Computed values

r2SCAN+SOC gives GeSiC (P3m1) (at 9 GPa) a density of states within about 0.2 eV of the Fermi level of 0.174 states/eV per atom.
r2SCAN gives ZnAl2SeS3 (Cm) a mean distance from Se to its 3 nearest neighbours of 2.410 Å and a mean distance from S to its 3 nearest neighbours of 2.298 Å.
r2SCAN gives BaSrCu4 (P6/mmm) a resistivity times mean free path, ρλ (along c) of 32.52 10⁻¹⁶ Ω m².
r2SCAN predicts that Zr2NbVN4 (P3m1) has a phonon-limited resistivity at 300 K of 88.2 μΩ cm.
r2SCAN+D3(BJ)-ATM gives RbCdClBr2 (P2_1/m) a formation energy of -1.66 eV/atom.
HSE06 predicts that ZrSiO4 (I4_1/amd) (+3% biaxial strain in the (110) plane) has a calculated smallest direct gap of 6.530 eV.
rSCAN gives Ti2Si (P-62m) a density of states within about 0.2 eV of the Fermi level of 0.512 states/eV per atom.
LAK gives La3LuO6 (P3m1) (remark: doubtful: it includes the strain energy of another functional's geometry) a formation energy of -3.76 eV/atom.
r2SCAN gives HfPt2Ga (P6_3/mmc) a density of 15.59 g/cm³, a mean distance to the nearest neighbour of 2.644 Å, a lattice constant a of 4.271 Å, a lattice constant c of 8.606 Å and a mean distance from the Hf site to its 8 nearest neighbours of 2.851 Å.
PBEsol predicts that Mg5Ag3 (Cmmm) has a lowest optical phonon at the zone centre (negative if imaginary) of 38.42 cm⁻¹, an electron-phonon coupling constant λ of 0.237 and an electrons' mean free path at 300 K of 22.96 nm.
PBEsol predicts that BaSr3Sn2Te6 (Cm) has a hole mass (harmonic mean over directions) of 0.464 m_e, a shear modulus (Hill average) of 21.01 GPa, a Young's modulus (Hill average) of 53.10 GPa, a highest zone-centre vibration of the computed cell of 146.5 cm⁻¹, an energy of mixing from Ba2SnTe3 and Sr2SnTe3 in the P-3m1 structure of 2.608 meV/atom and a Poisson's ratio (Hill average) of 0.264.
PBEsol predicts that ZnTiF6 (Fm-3m) (-1.5% biaxial strain in the (001) plane) has a lowest optical phonon at the zone centre (negative if imaginary) of -76.89 cm⁻¹, a mean electronic relative permittivity of 2.523, a long-wavelength refractive index (mean over directions) of 1.588 and a birefringence (extraordinary less ordinary index) of 0.003.
In the lab, unstrained Cu2SiS3 (Cc) shows a band gap of 2.56 eV (powder). HSE06 predicts that Cu2SiS3 (Cmc21) (+2.25% biaxial strain in the (010) plane, other dimensions held) has a calculated smallest direct gap of 2.536 eV.
PET-OMAD-S (machine-learned potential) predicts that B3N2As (P3m1) (at 6 GPa) has a volume of 8.0 Å³/atom.
HSE06+D3(BJ) predicts that InGa3Te2Se2 (R3m) has a lowest optical phonon at the zone centre (negative if imaginary) of 23.76 cm⁻¹.
PBEsol gives Ga3AlN2Sb2 (Cm) a volume of 19.5 Å³/atom.